Simulation summary

NiO (R-3m) by DFT-PBEsol -> theoretical band gap 0.72 eV [expt.: band gap = 4.0 eV (powder, O K-edge x-ray emission and absorption)]
h-MgO (P63/mmc), at 12 GPa by GW (G0W0 from PBE) -> theoretical band gap 6.29 eV [expt.: MgO (rock salt, Fm-3m) at ambient pressure: band gap = 7.7 eV]